{"compound": "Cd6S3Se2Te", "space_group": "Cm", "method": "Stillinger-Weber (force field)", "volume [Å³ per atom]": 27}
{"compound": "HfZrN2", "space_group": "P3m1", "system": "at a pressure of 3 GPa", "method": "MACE-MPA-0 (machine-learned potential)", "volume [Å³ per atom]": 12}
{"compound": "rock-salt LaAs", "space_group": "Fm-3m", "observed": "volume 29.09 Å³/atom (diffraction)", "method": "MACE-MPA-0 (machine-learned potential)", "volume [Å³ per atom]": 30}
{"compound": "CdZn4Te5", "space_group": "I-4m2", "method": "DFT-PBE", "volume [Å³ per atom]": 31}
{"compound": "macedonite (lead titanate)", "system": "biaxially strained by -2.4% in the (001) plane", "observed": "unstrained PbTiO3 (P4mm): volume 12.68 Å³/atom (298 K, diffraction)", "method": "DFT-PBE", "remark": "doubtful: it relaxed to a cell whose proportions differ from the given one's by over 8%", "volume [Å³ per atom]": 14}
{"compound": "Fe3SSe2", "space_group": "P4/nmm", "method": "rev-vdW-DF2", "volume [Å³ per atom]": 17}
{"compound": "Sc3AlN4", "space_group": "P4/mmm", "method": "DFT-PBE", "volume [Å³ per atom]": 11}
{"compound": "TaSiC2", "space_group": "P63mc", "system": "at a pressure of 9 GPa", "method": "DFT-r2SCAN", "volume [Å³ per atom]": 12}
{"compound": "Si4GeSn3", "space_group": "P2", "system": "biaxially strained by -2% in the (001) plane", "method": "MACE-MPA-0 (machine-learned potential)", "volume [Å³ per atom]": 26}
{"compound": "InGa2As3", "space_group": "Imm2", "method": "rev-vdW-DF2", "volume [Å³ per atom]": 26}
{"compound": "B2 ruthenium aluminide", "observed": "volume 13.39 Å³/atom (diffraction)", "method": "DFT-PBE", "volume [Å³ per atom]": 14}
{"compound": "corundum-type indium oxide", "space_group": "R-3c", "system": "biaxially strained by -1% in the (0001) plane", "observed": "unstrained In2O3 (R-3c): volume 12.61 Å³/atom (diffraction)", "method": "PET-OMAD-S (machine-learned potential)", "volume [Å³ per atom]": 13}
{"compound": "stishovite (SiO2)", "space_group": "P42/mnm", "observed": "volume 7.79 Å³/atom (diffraction)", "method": "DFT (LDA)", "volume [Å³ per atom]": 8}
{"compound": "Ge3Si5", "space_group": "Cmm2", "system": "-0.8% uniaxial deformation along [010]", "method": "Tersoff (force field)", "volume [Å³ per atom]": 21}
{"compound": "Se (selenium)", "space_group": "P3121", "system": "+1.5% uniaxial deformation along [0001]", "observed": "unstrained Se (P3121): volume 27.26 Å³/atom (diffraction)", "method": "PBE+D3(BJ)", "volume [Å³ per atom]": 24}
{"compound": "InBN2", "space_group": "P3m1", "method": "MS2", "volume [Å³ per atom]": 10}